Compound	Symmetry	Method	Volume per atom [Å³ per atom]	measured
cubic Sb2O3	Fd-3m, no. 227	DFT (PBE)	19	volume 17.17 Å³/atom (diffraction)
orthorhombic Nb2C	Pnma, no. 62	PET-MAD (a learned potential that was trained on r2SCAN), at its own relaxed structure and not DFT's	14	-
orthorhombic SbO2	Pna21, no. 33	DFT (r2SCAN)	13	volume 12.81 Å³/atom (diffraction)
NbNi3	Pmmn	vdW-DF3-opt2	12	volume 12.32 Å³/atom (diffraction)
cubic Tl3TaS4	I-43m, no. 217	BLYP	33	volume 28.20 Å³/atom (diffraction)
orthorhombic La4Ni3O10	Cmce, no. 64	DFT (PBE)	12	volume 12.16 Å³/atom (diffraction)
orthorhombic perovskite SrPbO3	-	revTPSS	15	volume 14.54 Å³/atom (diffraction)
zinc-blende InP	F-43m	MS2	26	volume 25.41 Å³/atom (diffraction)
AlB2-type ErSi2	-	r2SCAN+D4	18	-
corundum-type Co4Nb2O9	-	hybrid DFT (HSE06)	11	volume 10.96 Å³/atom (diffraction)
CeIr2	Fd-3m	PBE+D3	18	-
MnSiO3 clinopyroxene	-	SCAN	11	volume 11.39 Å³/atom (diffraction)
PbVO2(SeO3)F	Pbca	optB86b-vdW	14	volume 14.46 Å³/atom (293 K, diffraction)
monoclinic Li2In2SiSe6	Cc, no. 9	vdW-DF2	28	volume 25.07 Å³/atom (296 K, diffraction)
tetragonal Re2Al	I4/mmm, no. 139	PET-OMat (a learned potential that was trained on PBE), at its own relaxed structure and not DFT's	14	-
orthorhombic LuNiSi3	Cmmm, no. 65	optB88-vdW	16	-